Simulation summary

Within PBEsol, TlNiSb2 in P-4m2 is found to have a volume per atom of 28.5 Å3/atom. Pt3SSe5 in P3m1 (+2% biaxial strain in the (0001) plane, other dimensions held) was studied in optB88-vdW, where its electronic density of states near the Fermi level (within about 0.2 eV) equals 0.209 states/eV per atom. BiNb₂SbS₄ in P3̄m1 was studied in WC, where its electronic density of states near the Fermi level (within about 0.2 eV) equals 0.250 states/eV per atom. Within PBE+D3(BJ), TiSnSe₄ in P3m1 is found to have a heat of formation of -0.69 eV atom⁻¹. Co₆Cu in R3̄m was studied in WC, where its electronic density of states near the Fermi level (within about 0.2 eV) equals 0.974 states/eV per atom, its spin polarisation near the Fermi level equals -67.21 % and its largest atomic spin magnetic moment equals 1.650 μB. Within GFN1-xTB (tight binding), W3MoS3Se5 in Cm (-0.8% biaxial strain in the (100) plane) is found to have a strain energy per atom of 1.471 meV atom⁻¹ and a half-trace of the in-plane stress tensor (compression negative) of -1.646 GPa. Within PBEsol, ordered Hf₀.₅Ti₀.₅IrSi₂ in Pm (+2% biaxial strain in (001), no Poisson relaxation) is found to have an average nearest-neighbor distance ⟨d_NN⟩ of 2.452 Å, a smallest first-neighbour distance of silicon of 2.425 Å and a d_max from Si to its first coordination shell of 2.831 Å. SrGa₄ in I4/mmm was studied in LDA (VWN), where its electronic density of states near the Fermi level (within about 0.2 eV) equals 0.271 states/eV per atom. Within PBEsol, Y2Mn2O7 in Fd-3m (+0.75% biaxial strain in the (001) plane) is found to have a net spin moment of 0.55 μ_B/atom. Measurements on unstrained Y2Mn2O7 (Fd-3m) find a saturation moment per atom of 0.4818 μB (powder, 5 K, magnetization versus field). CsCu₂I₃ in Cmcm ((010) in-plane biaxial strain of +0.75%) was studied in PBEsol, where its orientationally averaged effective hole mass (harmonic average) equals 1.097 mₑ, its strain energy per atom equals 0.323 meV atom⁻¹ and its half-trace of the in-plane stress tensor (compression negative) equals 0.214 GPa. Co₃NiSi₈ in Cmmm ((001) in-plane biaxial strain of -3%) was studied in PBEsol, where its length of lattice vector a equals 7.313 Å, its lattice parameter b equals 10.33 Å, its c-axis lattice parameter equals 3.852 Å, its ρ equals 5.255 g/cm^3, its average nearest-neighbor distance ⟨d_NN⟩ equals 2.249 Å and its smallest first-neighbour distance of cobalt equals 2.243 Å. Within PBE, Mo₂Ru₅Co in Amm2 ((010) in-plane biaxial strain of +2%) is found to have an electronic density of states near the Fermi level (within about 0.2 eV) of 0.929 states/eV per atom, a strain energy per atom of 18.57 meV atom⁻¹ and a half-trace of the in-plane stress tensor (compression negative) of 10.64 GPa. ordered Cd₀.₅Zn₀.₅S₀.₇₅Te₀.₂₅ in P3m1 was studied in PBE, where its volume per atom equals 25.3 Å3/atom. SnSi2O6 in C222 was studied in PBEsol, where its length of lattice vector a equals 5.217 Å, its lattice parameter b equals 9.535 Å, its c-axis lattice parameter equals 5.870 Å, its ρ equals 3.081 g/cm^3 and its average nearest-neighbor distance ⟨d_NN⟩ equals 1.653 Å. antifluorite Rb2S in Fm-3m (at 3 GPa) was studied in PBEsol, where its static dielectric constant equals 5.4. Within PET-OMAD-S (machine-learned potential), a two-dimensional structure of ordered HfSe₁.₅S₀.₅ (uniaxial strain ε_xx = -1.6%, x ∥ shortest lattice vector) is found to have a strain energy per atom of 1.913 meV atom⁻¹ and a uniaxial stress (tension positive) of -0.998 N/m. Within GLLB-SC, MgSnS₂ in P4/nmm (at p = 6 GPa) is found to have a m_e* of 0.55 mₑ. Within PET-MAD-S 1.6+D3(BJ) (machine-learned potential), ordered Al₀.₂₅In₀.₅Ga₀.₂₅N in Cm (shear strain of +2.25% between the [010] and [100] directions) is found to have a strain energy per atom of 1.601 meV atom⁻¹ and a σ_shear of 1.724 GPa. Within PBE, IrNi₃Si₈ in P4/mmm is found to have a volume per atom of 13.9 Å3/atom. Within HSE06, Sc₂CO in R3m is found to have a calculated min. direct gap of 1.890 eV. Within PBE, Ta2NbN3 in P-6m2 (+1.6% uniaxial strain along [1-100]) is found to have a volume per atom of 11.0 Å3/atom. Within optB88-vdW, ordered Hf₀.₂₅Zr₀.₅Ti₀.₂₅O₂ in I4̄2m (remark: doubtful: it includes the strain energy of another functional's geometry) is found to have a heat of formation of -3.69 eV atom⁻¹. Within PBEsol, ordered Cu₃Ta₀.₅Nb₀.₅Te₄ in P4̄2m ((110) in-plane biaxial strain of -0.8%) is found to have an ε_zz (z normal to the (110) plane) of 0.499 %. Within PBE, MgNb₃ in Pm3̄n is found to have an electronic density of states near the Fermi level (within about 0.2 eV) of 1.502 states/eV per atom. Pb₃GeSn₂ in Imm2 was studied in SevenNet-0 (machine-learned potential) (remark: doubtful: it relaxed to a cell whose proportions differ from the given one's by over 8%), where its compression modulus equals 30 GPa. Ti₂N₂O in Cmc2₁ (-2% uniaxial deformation along [001]) was studied in PBE, where its d_max from N to its first coordination shell equals 1.926 Å and its mean strain normal to the load axis equals 0.648 %. MnNbO₄ in Cmmm was studied in PBE (remark: not the ground state), where its volume per atom equals 11.6 Å3/atom. ordered In₀.₅Ga₀.₅Sb in P3m1 ((0001) in-plane biaxial strain of +1%) was studied in PET-OMat-S+D3(BJ) (machine-learned potential) (remark: without LO-TO splitting), where its highest Γ-point phonon frequency equals 198 1/cm. Within SevenNet-l3i5 (machine-learned potential), CoMnP in P6̄2m (input structure: Amm2 (No. 38)) is found to have a relative total energy (P6̄2m phase taken as zero) of 0.00 meV atom⁻¹. A sheet of NiSb2Te4 (+3% biaxial strain in its plane) was studied in PBE (remark: doubtful), where its strain energy per atom equals 12.43 meV atom⁻¹. Within AM05, TiTaN2 in P4/mmm (+2% biaxial strain in the (001) plane) is found to have a volume per atom of 10.2 Å3/atom. Li4V3Co3O12 in F222 was studied in r2SCAN, where its largest atomic spin magnetic moment equals 2.530 μB.